First-principles data

| formula | symmetry | case | functional | remark | top optical phonon [cm⁻¹] | observed |
|---|---|---|---|---|---|---|
| monoclinic Zn$_{4}$SnSiO$_{8}$ | C2/m, no. 12 | - | SevenNet-0 (machine-learned potential) | without LO-TO splitting | 641 | - |
| wurtzite cadmium telluride | - | +1.5% axial strain along [1-100] at fixed cross-section | PBE | without LO-TO splitting | 136 | unstrained CdTe (F-43m): highest zone-centre phonon = 141 cm⁻¹ (Raman scattering) |
| Sn6GePb9 | R3m | - | PET-MAD-S 1.6 (machine-learned potential) | without LO-TO splitting | 175 | - |
| hexagonal CsNaBeF$_{4}$ | P6$_{3}$, no. 173 | - | SevenNet-0 (machine-learned potential) | without LO-TO splitting | 810 | - |
| cubic MnFeAuAl | F-43m, no. 216 | - | PBEsol | without LO-TO splitting | 288 | - |
| rhombohedral Cd$_{2}$SnGeO$_{6}$ | R3, no. 146 | - | PBEsol | without LO-TO splitting | 704 | - |
| rock-salt InN | Fm-3m | - | PBE | without LO-TO splitting | 248 | InN (F-43m): highest zone-centre phonon = 457 cm⁻¹ (film, Raman scattering) |
| wurtzite indium antimonide | P6$_{3}$mc, no. 186 | - | MACE-MPA-0 (machine-learned potential) | without LO-TO splitting | 173 | InSb (F-43m): highest zone-centre phonon = 179.5 cm⁻¹ (300 K, THz-TDS and far-FTIR reflectivity) |
| rhombohedral magnesium germanium nitride | R3m, no. 160 | - | r2SCAN | without LO-TO splitting | 837 | - |
| tetragonal titanium monosilicide | P4/nmm, no. 129 | - | LDA | without LO-TO splitting | 306 | - |
| hexagonal Ga$_{2}$CO | P-6m2, no. 187 | - | MACE-MPA-0 (machine-learned potential) | without LO-TO splitting | 473 | - |
| rhombohedral InSbSe$_{2}$Te | R3m, no. 160 | - | PET-OMat-S+D3(BJ) (machine-learned potential) | without LO-TO splitting | 187 | - |
| tetragonal WHfCN | P4/mmm, no. 123 | - | PBEsol | without LO-TO splitting | 604 | - |
| tetragonal barium peroxide | I4/mmm, no. 139 | [001]–[100] shear strain: +1.8% | PBE | without LO-TO splitting | 880 | unstrained BaO2 (I4/mmm): highest zone-centre phonon = 843 cm⁻¹ (powder, Raman) |
| Pt2Mo-type VNi$_{2}$ | Immm, no. 71 | uniaxial strain ε = +2% along [100] | PET-OMAD-S (machine-learned potential) | without LO-TO splitting | 273 | - |
| orthorhombic TiWO$_{5}$ | Pmma, no. 51 | - | PET-OMat-S (machine-learned potential) | doubtful: it relaxed to a cell whose proportions differ from the given one's by over 8%; without LO-TO splitting | 806 | - |
| B2 TiRu | Pm-3m | -2.4% uniaxial strain along [110] | PBE | without LO-TO splitting | 234 | - |
| YGa2AlAs4 | Pm | - | MACE-MPA-0 (machine-learned potential) | without LO-TO splitting | 340 | - |
| monoclinic GeSi$_{3}$O$_{8}$ | C2/m, no. 12 | - | r2SCAN | without LO-TO splitting | 931 | - |
| tetragonal BaSnO$_{2}$ | P4mm, no. 99 | lattice fixed to that of PbSnO$_{2}$ | r²SCAN+rVV10 | without LO-TO splitting | 495 | - |
| molybdenum disulfide | - | 2D slab, ε$_{yy}$ = +1.5%, other strain components zero, y in-plane and ⊥ shortest lattice vector | PBE | without LO-TO splitting | 455 | - |
| cubic potassium borohydride | F-43m, no. 216 | uniaxial strain ε = +2% along [110] | PBE | without LO-TO splitting | 2346 | unstrained KBH4 (Fm-3m): highest zone-centre phonon = 2312 cm⁻¹ (powder, 295 K, Raman) |
| Mg6S2Se3Te | P3m1 | - | PET-MAD-S 1.6 (machine-learned potential) | without LO-TO splitting | 391 | - |
| trigonal Al$_{3}$AsSb$_{2}$ | P3m1, no. 156 | [0001]–[1-100] shear strain: +1.5% | PET-MAD-S 1.6+D3(BJ) (machine-learned potential) | without LO-TO splitting | 361 | - |
| TaCrC2 | P4/mmm | - | PET-OMat-S (machine-learned potential) | without LO-TO splitting | 643 | - |
| 4H hexagonal silver | - | - | PET-OMAD-S (machine-learned potential) | without LO-TO splitting | 176 | - |
| monoclinic Ti$_{2}$SiGe | P2/m, no. 10 | - | PBEsol | without LO-TO splitting | 353 | - |
| LiIrAl2 | Fm-3m | - | r2SCAN | without LO-TO splitting | 455 | - |
| zinc telluride | - | - | PBEsol | without LO-TO splitting | 186 | highest zone-centre phonon = 177 cm⁻¹ (zinc blende, single crystal, 300 K, off-resonance Raman) |
| tetragonal Ca$_{2}$H$_{2}$ClBr | P4mm, no. 99 | - | PET-MAD-S 1.6+D3(BJ) (machine-learned potential) | without LO-TO splitting | 1039 | - |
| auricupride (AuCu$_{3}$) | - | uniaxial strain ε = +1% along [001] | r2SCAN | without LO-TO splitting | 222 | - |
| trigonal germanium carbide | P3m1, no. 156 | biaxial ε$_{∥}$ = -3%, (0001) plane | PBEsol | without LO-TO splitting | 797 | - |